formula, symmetry, functional, remark, result, expt.
cubic AsLi2Na, "Fm-3m, cubic", PET-OMAD-S+D3(BJ) (machine-learned potential), -, Voigt–Reuss–Hill shear modulus 32.31 GPa; E_VRH 76.42 GPa; single-crystal elastic constant C11 70.55 GPa; single-crystal elastic constant C12 24.94 GPa; single-crystal elastic constant C44 40.81 GPa; Voigt-Reuss-Hill Poisson ratio ν_VRH 0.183, -
spinel N4Zr3, -, GGA-PBEsol, -, Voigt–Reuss–Hill shear modulus 84.22 GPa; E_VRH 223.7 GPa; single-crystal elastic constant C11 298.4 GPa; single-crystal elastic constant C12 175.9 GPa; single-crystal elastic constant C44 104.3 GPa, "N4Zr3 (Pnma): Young's modulus = 171.5 GPa (film, mean of five paired hardness and modulus readings)"
monoclinic AlCu2O4Sc, "P2/m, monoclinic", SevenNet-0 (machine-learned potential), -, Voigt–Reuss–Hill shear modulus 52.58 GPa; E_VRH 139.9 GPa, -
GaAlSb2, R3m, LDA, -, Voigt–Reuss–Hill shear modulus 33.29 GPa; E_VRH 83.40 GPa; single-crystal elastic constant C11 106.2 GPa; single-crystal elastic constant C12 34.21 GPa; single-crystal elastic constant C13 28.28 GPa, -
rhombohedral GaLiSe2, "R3m, rhombohedral", SevenNet-0 (machine-learned potential), -, Voigt–Reuss–Hill shear modulus 12.01 GPa; E_VRH 31.76 GPa; single-crystal elastic constant C11 54.71 GPa; single-crystal elastic constant C12 30.17 GPa; single-crystal elastic constant C13 14.78 GPa; single-crystal elastic constant C33 45.15 GPa, -
TlNaTiF6, F-43m, PET-MAD-S 1.6 (machine-learned potential), -, Voigt–Reuss–Hill shear modulus 14.96 GPa; E_VRH 38.98 GPa; single-crystal elastic constant C11 62.78 GPa; single-crystal elastic constant C12 17.96 GPa; single-crystal elastic constant C44 11.35 GPa, -
cubic GaRu3, "Fm-3m, cubic", PET-OMat-S (machine-learned potential), -, Voigt–Reuss–Hill shear modulus 56.46 GPa; E_VRH 156.7 GPa; single-crystal elastic constant C11 260.0 GPa; single-crystal elastic constant C12 217.9 GPa; single-crystal elastic constant C44 106.6 GPa; Voigt-Reuss-Hill Poisson ratio ν_VRH 0.387, -
RuMoN2, P-3m1, MACE-MPA-0 (machine-learned potential), -, Voigt–Reuss–Hill shear modulus 113.6 GPa; E_VRH 302.5 GPa; single-crystal elastic constant C11 450.7 GPa; single-crystal elastic constant C12 256.3 GPa; single-crystal elastic constant C13 176.4 GPa; single-crystal elastic constant C33 580.1 GPa, -
Mg2SSe, P3m1, PET-MAD-S 1.6 (machine-learned potential), -, Voigt–Reuss–Hill shear modulus 18.58 GPa; E_VRH 49.79 GPa; single-crystal elastic constant C11 79.36 GPa; single-crystal elastic constant C12 42.42 GPa; single-crystal elastic constant C13 34.15 GPa; single-crystal elastic constant C33 86.42 GPa, -
tetragonal SeSiZr, "P4/nmm, tetragonal", r²SCAN, -, Voigt–Reuss–Hill shear modulus 58.81 GPa; E_VRH 140.8 GPa; single-crystal elastic constant C11 240.7 GPa; single-crystal elastic constant C12 58.75 GPa; single-crystal elastic constant C13 64.47 GPa; single-crystal elastic constant C33 54.77 GPa, -
orthorhombic In3Pb, "Cmmm, orthorhombic", PET-OMAD-S (machine-learned potential), doubtful, Voigt–Reuss–Hill shear modulus 7.51 GPa; E_VRH 21.26 GPa; Voigt-Reuss-Hill Poisson ratio ν_VRH 0.416; v_L (polycrystal) 2.469 km/s; polycrystalline shear wave velocity 0.937 km/s; θ_D^el 105.8 K, -
zinc-blende InP, F-43m, GGA-PBEsol, -, Voigt–Reuss–Hill shear modulus 32.35 GPa; E_VRH 83.56 GPa; single-crystal elastic constant C11 94.60 GPa; single-crystal elastic constant C12 52.84 GPa; single-crystal elastic constant C44 43.39 GPa, "shear modulus = 34 GPa, Young's modulus = 86 GPa, C11 = 100 GPa, C12 = 57.6 GPa (cubic ZnS structure), C44 = 46 GPa"
trigonal ordered Mg0.5Zn0.5S0.75Se0.25, "P3m1, trigonal", SevenNet-l3i5 (machine-learned potential), -, Voigt–Reuss–Hill shear modulus 20.45 GPa; E_VRH 54.86 GPa; single-crystal elastic constant C11 85.59 GPa; single-crystal elastic constant C12 45.18 GPa; single-crystal elastic constant C13 39.41 GPa; single-crystal elastic constant C33 100.5 GPa, -
cubic CdCr6Ge, "Pm-3, cubic", MACE-MPA-0 (machine-learned potential), -, Voigt–Reuss–Hill shear modulus 67.56 GPa; E_VRH 180.4 GPa; single-crystal elastic constant C11 281.4 GPa; single-crystal elastic constant C12 133.4 GPa; single-crystal elastic constant C44 63.57 GPa; Voigt-Reuss-Hill Poisson ratio ν_VRH 0.336, -
trigonal Cu3MgS2Se2, "P3m1, trigonal", PET-MAD-S 1.6 (machine-learned potential), -, Voigt–Reuss–Hill shear modulus 17.39 GPa; E_VRH 48.36 GPa; single-crystal elastic constant C11 98.80 GPa; single-crystal elastic constant C12 63.05 GPa; single-crystal elastic constant C13 57.53 GPa; single-crystal elastic constant C33 108.0 GPa, -
cubic Li3S4V, "P-43m, cubic", r²SCAN, -, Voigt–Reuss–Hill shear modulus 6.69 GPa; E_VRH 17.08 GPa; single-crystal elastic constant C11 33.27 GPa; single-crystal elastic constant C12 2.43 GPa; single-crystal elastic constant C44 3.53 GPa, -
Sn3Ge2SiN8, Pm, SevenNet-l3i5 (machine-learned potential), -, Voigt–Reuss–Hill shear modulus 46.19 GPa; E_VRH 118.8 GPa, -
wurtzite SiGe, P63mc, GGA-PBE, -, Voigt–Reuss–Hill shear modulus 54.96 GPa; E_VRH 132.5 GPa; energy difference ΔE with respect to the R-3m phase 21.73 meV/atom, -
wurtzite HgS, -, Stillinger-Weber (force field), -, Voigt–Reuss–Hill shear modulus 24.23 GPa; E_VRH 65.04 GPa; single-crystal elastic constant C11 102.7 GPa; single-crystal elastic constant C12 54.00 GPa; single-crystal elastic constant C13 49.00 GPa; single-crystal elastic constant C33 107.7 GPa, -
orthorhombic InN4Sc2Y, "Cmmm, orthorhombic", PET-OMat-S (machine-learned potential), -, Voigt–Reuss–Hill shear modulus 107.9 GPa; E_VRH 266.4 GPa, -
hexagonal AuIn2Ni3, "P-6m2, hexagonal", MACE-MPA-0 (machine-learned potential), -, Voigt–Reuss–Hill shear modulus 41.29 GPa; E_VRH 108.4 GPa; single-crystal elastic constant C11 164.8 GPa; single-crystal elastic constant C12 81.55 GPa; single-crystal elastic constant C13 48.26 GPa; single-crystal elastic constant C33 183.6 GPa, -
monoclinic HfMo2N3, "C2/m, monoclinic", PET-OMat-S (machine-learned potential), -, Voigt–Reuss–Hill shear modulus 175.7 GPa; E_VRH 439.4 GPa; Voigt-Reuss-Hill Poisson ratio ν_VRH 0.251; v_L (polycrystal) 7.039 km/s; polycrystalline shear wave velocity 4.059 km/s; θ_D^el 608.8 K, -
L10 FePd, -, MACE-MPA-0 (machine-learned potential), -, Voigt–Reuss–Hill shear modulus 73.50 GPa; E_VRH 192.4 GPa; energy difference ΔE with respect to the P63/mmc phase -70.46 meV/atom, -
tetragonal Al5In2Sb7, "I-4m2, tetragonal", SevenNet-l3i5 (machine-learned potential), -, Voigt–Reuss–Hill shear modulus 15.36 GPa; E_VRH 41.07 GPa; single-crystal elastic constant C11 67.14 GPa; single-crystal elastic constant C12 26.50 GPa; single-crystal elastic constant C13 33.77 GPa; single-crystal elastic constant C33 55.73 GPa, -